We ran MACE-MPA-0 (machine-learned potential) on tetragonal GeSi2 (I-4m2) and found that its GH is 44.72 GPa, its Hill-averaged Young's modulus is 112.7 GPa, its second-order elastic constant C11 is 147.5 GPa, its second-order elastic constant C12 is 29.35 GPa, its second-order elastic constant C13 is 58.03 GPa and its second-order elastic constant C33 is 118.7 GPa.

When orthorhombic Ti2HfCN2 (Imm2) (+1% uniaxial strain along [100], other dimensions held) is calculated with DFT (PBEsol), the mean nearest-neighbour (NN) spacing is 2.143 Å, the distance from hafnium to the closest atom in its first coordination shell is 2.168 Å and the longest Hf–X distance (X = first-shell neighbor) is 2.229 Å.

When rhombohedral In4AlP5 (R3m) is calculated with r²SCAN+D3(BJ) (remark: doubtful: it includes the strain energy of another functional's geometry), the E_f is -0.41 eV atom⁻¹.

When trigonal ZrNbN2 (P3m1) is calculated with WC, the electronic density of states near the Fermi level (within about 0.4 eV) is 0.400 states/eV per atom.

When Hf2Si3N5 (I4/mmm) is calculated with rSCAN, the electronic density of states near the Fermi level (within about 0.2 eV) is 0.199 states/eV per atom.

We ran DFT (PBEsol) on hcp potassium (P6_3/mmc) (remark: doubtful) and found that its volume is 69.2 Å³ per atom. In experiments on K (Im-3m), the volume is 71.77 Å³/atom (66 K, diffraction).

We ran DFT (PBEsol) on SnGeSi6O16 (C2) (+1% biaxial strain in the (010) plane) and found that its directionally averaged hole effective mass (harmonic mean) is 3.195 m₀, its energy relative to the unstrained structure is 0.148 meV/atom and its mean biaxial stress (tension positive) is 0.384 GPa.

We ran hybrid DFT (HSE06) on trigonal Ce2ZrO6 (P-3m1) (+0.8% biaxial strain in the (0001) plane) and found that its computed electronic band gap is 3.29 eV.

When monoclinic Sc2In2AlN5 (C2/m) (+0.75% uniaxial strain along [010]) is calculated with DFT (r2SCAN), the conduction-band effective mass is 0.56 m₀.

We ran MACE-MPA-0 (machine-learned potential) on B20 MnSi (P213) (remark: without LO-TO splitting) and found that its highest optical phonon frequency at Γ is 400 cm-1. In the lab, it shows a highest zone-centre phonon of 452 cm⁻¹ (single crystal, 17 K, Raman scattering).

When monoclinic W2GeSi3 (Pm) is calculated with RPBE, the computed electronic band gap is 0.00 eV.

When a 2D sheet of NbCoTe2 (+2% biaxial strain in its plane) is calculated with DFT (PBEsol) (remark: without LO-TO splitting), the highest optical phonon frequency at Γ is 301 cm-1.

We ran DFT (PBE) on Mg5Se2Te3 (R3m) and found that its computed electronic band gap is 1.75 eV.

When Ir2NiSi6 (P-3m1) is calculated with DFT (PBE), the E_f is -0.44 eV atom⁻¹.

When orthorhombic BaPbSn2O6 (Amm2) (+0.5% biaxial strain in the (001) plane) is calculated with PET-OMAD-S+D3(BJ) (machine-learned potential) (remark: without LO-TO splitting), the highest optical phonon frequency at Γ is 688 cm-1.

We ran DFT (PBE) on α-CsCl (Pm-3m) and found that its volume is 37.0 Å³ per atom. When it is measured, the volume is 34.84 Å³/atom (diffraction).